Simulation summary

| Crystal | Symmetry | System | experiment | Functional | Remark | Result |
|---|---|---|---|---|---|---|
| orthorhombic ordered Al$_{0.6}$Ga$_{0.4}$As | Imm2 | - | - | GGA-PBEsol | - | volume 22.8 Å³ per atom |
| Na2HfCl4Br2 | I4/m | - | - | evGW0@r²SCAN | - | computed smallest direct gap 6.840 eV |
| tetragonal AgAlSe$_4$Si | I$\bar{4}$ | - | - | SCAN | - | mean electron mass 0.25 electron masses |
| cubic Ag$_7$Sn | Fm$\bar{3}$m | - | - | HSE | - | energy of formation -0.01 eV per atom |
| tetragonal In$_2$S$_2$Te | I4$_1$md | - | - | r²SCAN0 | - | computed smallest direct gap 3.549 eV |
| Zr3Nb2WN6 | P3m1 | - | - | r²SCAN | - | energy of formation -1.34 eV per atom |
| NS | P21/c | - | - | HSE06+D3 | doubtful: a label or description may not fit the structure that was computed | computed band gap 3.60 eV |
| bcc V | - | -0.75% [111] uniaxial strain | - | r²SCAN | - | resistivity times mean free path, ρλ (along c) 3.533 10⁻¹⁶ Ω m²; energy relative to the unstrained cell 0.216 meV/atom; uniaxial stress, positive in tension -0.377 GPa |
| cubic NTi$_4$ | Pm$\bar{3}$m | - | - | HSE | doubtful: it includes the strain energy of another functional's geometry | energy of formation -0.81 eV per atom |
| Fr2MoOI5 | I4mm | - | - | PBEsol+U+SOC | not the ground state | net moment 0.11 μB per atom |
| hexagonal NW | P6$_3$mc | - | - | HSE | - | computed band gap 0.00 eV |
| orthorhombic BeMg$_2$O$_3$ | Imm2 | - | - | r²SCAN | - | energy of formation -2.78 eV per atom |
| RhPt2Sn | P4/mmm | - | - | GGA-PBEsol | - | volume 15.6 Å³ per atom |
| tetragonal HfIn$_6$Mg$_2$Zr$_3$ | I4mm | 3 GPa | - | PET-OMAD-S (machine-learned potential) | - | lowest optical phonon at the zone centre (negative if imaginary) 53.43 cm⁻¹ |
| cubic InOSc$_3$ | Pm$\bar{3}$m | - | - | mBEEF | - | density of states within about 0.2 eV of the Fermi level 0.729 states/eV per atom |
| cubic Zn | Fm$\bar{3}$m | - | - | HSE03 | - | density of states within about 0.2 eV of the Fermi level 0.298 states/eV per atom; mean Fermi velocity 15.16 10⁵ m/s |
| orthorhombic Nb$_2$Ru$_2$TaV$_3$ | Fmmm | - | - | DFT-LDA | doubtful: it includes the strain energy of another functional's geometry | energy of mixing from Ta2NbRu and V2NbRu in the P4/mmm structure 30.85 meV/atom |
| monoclinic Ba$_4$BrI$_4$P | C2/m | (100) biaxial strain, ε = +1.6% | - | GGA-PBEsol | - | lowest optical phonon at the zone centre (negative if imaginary) 16.04 cm⁻¹; mean electronic relative permittivity 4.197; long-wavelength refractive index (mean over directions) 2.049 |
| lithium niobate-type MgO$_3$Ti | - | - | MgO3Ti (R-3): bulk modulus = 161 GPa (single crystal, high-pressure single-crystal X-ray diffraction) | PET-OMAD-S+D3(BJ) (machine-learned potential) | - | bulk modulus 179 GPa |
| Ba2ZnO3 | C2/c | - | - | MACE-MPA-0 (machine-learned potential) | - | energy of formation -2.31 eV per atom |
| tetragonal BiGd$_2$O$_2$ | I4/mmm | - | - | HSE12 | - | volume 20.9 Å³ per atom |
| cubic IrNb$_3$ | Pm$\bar{3}$n | (001) biaxial strain, ε = -0.5% | - | MACE-MPA-0 (machine-learned potential) | - | energy relative to the unstrained cell 1.053 meV/atom; mean in-plane stress, positive in tension -1.950 GPa |
| BaAuInGe2 | I4mm | - | - | GGA-PBEsol | - | resistivity at 300 K 16.7 μΩ cm |
| cubic AlHfNiRu | F$\bar{4}$3m | - | - | HSE | - | lowest optical phonon at the zone centre (negative if imaginary) 183.0 cm⁻¹ |
| yavapaiite-type BaHfO$_8$P$_2$ | - | +1.5% [001] uniaxial strain, lateral dimensions fixed | - | r²SCAN | - | lowest optical phonon at the zone centre (negative if imaginary) 41.58 cm⁻¹; mean electronic relative permittivity 2.810; long-wavelength refractive index (mean over directions) 1.676 |
| orthorhombic As$_2$O$_5$Si | Cmc2$_1$ | - | - | DD-RSH-CAM | - | computed smallest direct gap 6.277 eV |
| Na3LiSr2O4 | Cm | -2% biaxial strain in the (100) plane | - | MACE-MPA-0+D3(BJ) (machine-learned potential) | - | energy relative to the unstrained cell 4.634 meV/atom; mean in-plane stress, positive in tension -2.624 GPa |
| Sr3Ca5N4Se | Cm | - | - | r²SCAN | - | hole mass (harmonic mean over directions) 0.667 m_e |
| cubic ordered Al$_{0.25}$In$_{0.75}$S | Pm$\bar{3}$m | - | - | HSE | without LO-TO splitting | top optical phonon 239 cm⁻¹ |
| rhombohedral Mg$_2$O$_6$SrTe | R$\bar{3}$ | 10 GPa | - | r²SCAN | without LO-TO splitting | top optical phonon 809 cm⁻¹ |
| tetragonal Al$_5$CoRu$_4$ | P4/mmm | - | - | GGA-PBEsol | - | resistivity at 300 K 9.6 μΩ cm |
| monoclinic As$_2$InZn | P2/m | - | - | GGA-PBEsol | - | volume 20.8 Å³ per atom |